DFT results

1. La8Ir24Ga15Bi (Cmm2): DFT-r2SCAN total magnetic moment per atom 0.00 Bohr magnetons per atom
2. Nd2InTe (#166): r2SCAN+rVV10 (remark: 4f moments left out) total magnetic moment per atom 0.00 Bohr magnetons per atom
3. rock-salt hafnium nitride: revTPSS total magnetic moment per atom 0.00 Bohr magnetons per atom
4. HgCd16Zn7Se16S8 (#6): HSEsol total magnetic moment per atom 0.00 Bohr magnetons per atom
5. LiMg2Ag2 (I4/mmm): DFT-r2SCAN total magnetic moment per atom 0.00 Bohr magnetons per atom
6. RuMo7Se16 (P1): r2SCAN+rVV10 total magnetic moment per atom 0.00 Bohr magnetons per atom
7. TaMoN (#129): r2SCAN+rVV10 total magnetic moment per atom 0.00 Bohr magnetons per atom
8. calcite-type chromium borate: DFT-r2SCAN total magnetic moment per atom 0.00 Bohr magnetons per atom
9. PbTi3O7 (#11): DFT-HSE06 total magnetic moment per atom 0.00 Bohr magnetons per atom
10. cubic Laves phase LuFe2: DFT-r2SCAN total magnetic moment per atom 1.24 Bohr magnetons per atom [experiment: saturation moment per atom = 1 μB (upper end of the range 2.85-3.00 quoted from two earlier measurements)]
11. Ca2FeReO6 (P21/c): DFT-r2SCAN total magnetic moment per atom 0.30 Bohr magnetons per atom [experiment: saturation moment per atom = 0.24 μB (double perovskite)]
12. Ag8GaAl7S16 (#82): DFT-r2SCAN total magnetic moment per atom 0.00 Bohr magnetons per atom